C10H8O2 (P-1): calculated and measured properties

Volume
- calculated, r2SCAN+rVV10: 8.55 Å³/atom
- measured: 9.27 Å³/atom (295 K, diffraction)
- measured: 10.25 Å³/atom (298 K, diffraction)
- measured: 9.95 Å³/atom (296 K, diffraction)